DFT results

With r²SCANh, we obtain for F6TiV (space group Fm-3m, #225) a site magnetic moment (max.) of 2.12 μB, a volume magnetization μ0M of 0.00 T and an energy by which FM order is favored over the best competing order of -7 meV per magnetic atom. Calculations on F6NbV (space group P2_1/c, #14) with r²SCAN+rVV10 yield a site magnetic moment (max.) of 2.10 μB, a volume magnetization μ0M of 0.42 T and an energy by which FM order is favored over the best competing order of 9.9 meV per magnetic atom. Calculations on Si3Ta4U (space group I4/mcm, #140) with PBE yield a site magnetic moment (max.) of 1.51 μB, a volume magnetization μ0M of 0.00 T, a magnitude of the spin polarisation of the Fermi-level density of states of 0.0 % and an energy by which FM order is favored over the best competing order of -3 meV per magnetic atom. When Lu2MnNiO6 (P21/c) is measured, the saturation moment per atom is 0.52 μB (2.5 K, magnetometry). Calculations on double perovskite Lu2MnNiO6 with PBE+U yield a site magnetic moment (max.) of 2.81 μB, a volume magnetization μ0M of 0.53 T and an energy by which FM order is favored over the best competing order of 6 meV per magnetic atom. With r²SCAN+U, we obtain for MgO4V3 (space group P4/mmm, #123) a site magnetic moment (max.) of 2.19 μB, a volume magnetization μ0M of 0.00 T and an energy by which FM order is favored over the best competing order of -287 meV per magnetic atom. Calculations on F12Fe3Pd (space group C2/c, #15) with r²SCAN+U yield a site magnetic moment (max.) of 4.07 μB, a volume magnetization μ0M of 0.00 T and an energy by which FM order is favored over the best competing order of -60.9 meV per magnetic atom. With r²SCAN+U, we obtain for FeNa4O5 (space group P-1, #2) a site magnetic moment (max.) of 2.58 μB and an energy by which FM order is favored over the best competing order of -13.9 meV per magnetic atom. With r²SCAN, we obtain for Fe6GaSn (space group Fm-3m, #225) a site magnetic moment (max.) of 2.71 μB, a volume magnetization μ0M of 1.70 T, a magnitude of the spin polarisation of the Fermi-level density of states of 17 % and an energy by which FM order is favored over the best competing order of 144 meV per magnetic atom. In experiments on Ba2NaO6Os (Fm-3m), the saturation moment per atom is 0.02 μB (double perovskite). With r²SCAN, we obtain for double perovskite Ba2NaO6Os a site magnetic moment (max.) of 0.44 μB and a volume magnetization μ0M of 0.08 T. With r²SCAN, we obtain for Ba2TiReO6 (space group R-3m) a site magnetic moment (max.) of 1.18 μB and a magnitude of the spin polarisation of the Fermi-level density of states of 0.0 %. Calculations on MnNbBr6 (space group P-31m) with r²SCAN+U (remark: the magnetic order is undecided) yield a site magnetic moment (max.) of 4.50 μB, a volume magnetization μ0M of 0.18 T and an energy by which FM order is favored over the best competing order of 0.2 meV per magnetic atom. Calculations on Cu4Fe5O9 (space group Pm) with r²SCAN+U yield a site magnetic moment (max.) of 3.99 μB, a volume magnetization μ0M of 0.06 T and an energy by which FM order is favored over the best competing order of -25 meV per magnetic atom. With r²SCAN, we obtain for F7Rb4 (space group I23, #197) a site magnetic moment (max.) of 0.49 μB, a volume magnetization μ0M of 0.16 T and an energy by which FM order is favored over the best competing order of 3 meV per magnetic atom. With r²SCAN, we obtain for Fe4ScZr (space group F-43m, #216) a site magnetic moment (max.) of 2.51 μB, a volume magnetization μ0M of 0.92 T, a magnitude of the spin polarisation of the Fermi-level density of states of 19 % and an energy by which FM order is favored over the best competing order of 118 meV per magnetic atom. Calculations on Cu2NiPd (space group P4/mmm, #123) with r²SCAN yield a site magnetic moment (max.) of 0.64 μB, a volume magnetization μ0M of 0.00 T, a magnitude of the spin polarisation of the Fermi-level density of states of 0.0 % and an energy by which FM order is favored over the best competing order of -10.7 meV per magnetic atom. Calculations on TaMnBe (space group Imma) with r²SCAN yield a site magnetic moment (max.) of 2.48 μB, a volume magnetization μ0M of 0.00 T, a magnitude of the spin polarisation of the Fermi-level density of states of 0.0 % and an energy by which FM order is favored over the best competing order of -149.5 meV per magnetic atom. Calculations on Bi2MnSr2 (space group P-6m2, #187) with r²SCAN yield a site magnetic moment (max.) of 4.33 μB, a volume magnetization μ0M of 0.00 T, a magnitude of the spin polarisation of the Fermi-level density of states of 0.0 % and an energy by which FM order is favored over the best competing order of -44 meV per magnetic atom. Calculations on B3FeZr2 (space group P6_3/mmc, #194) with r²SCAN (remark: the magnetic order is undecided) yield a site magnetic moment (max.) of 2.44 μB, a volume magnetization μ0M of 0.23 T, a magnitude of the spin polarisation of the Fermi-level density of states of 4 % and an energy by which FM order is favored over the best competing order of 7 meV per magnetic atom. With r²SCAN, we obtain for Li2Pb2CuB4O10 (space group C2/c) (remark: the magnetic order is undecided) a site magnetic moment (max.) of 0.68 μB, a volume magnetization μ0M of 0.00 T and an energy by which FM order is favored over the best competing order of 0.0 meV per magnetic atom. Calculations on CaMn2O6Sr (space group Pmn2_1, #31) with r²SCAN+U yield a site magnetic moment (max.) of 2.52 μB, a volume magnetization μ0M of 0.00 T and an energy by which FM order is favored over the best competing order of -34 meV per magnetic atom. Calculations on double perovskite Ba2InO6U with r²SCAN+U yield a site magnetic moment (max.) of 0.88 μB, a volume magnetization μ0M of 0.00 T and an energy by which FM order is favored over the best competing order of -1 meV per magnetic atom. Calculations on CoCs2S3 (space group C2/m, #12) with r²SCAN yield a site magnetic moment (max.) of 2.40 μB, a volume magnetization μ0M of 0.00 T and an energy by which FM order is favored over the best competing order of -107 meV per magnetic atom. Calculations on MgVGe (space group I4/mmm) with r²SCAN yield a site magnetic moment (max.) of 1.14 μB, a volume magnetization μ0M of 0.00 T, a magnitude of the spin polarisation of the Fermi-level density of states of 0.0 % and an energy by which FM order is favored over the best competing order of -44.3 meV per magnetic atom. Calculations on H6MgMnV (space group P4/nmm, #129) with r²SCAN yield a site magnetic moment (max.) of 1.86 μB, a volume magnetization μ0M of 0.38 T, a magnitude of the spin polarisation of the Fermi-level density of states of 100 % and an energy by which FM order is favored over the best competing order of 13 meV per magnetic atom.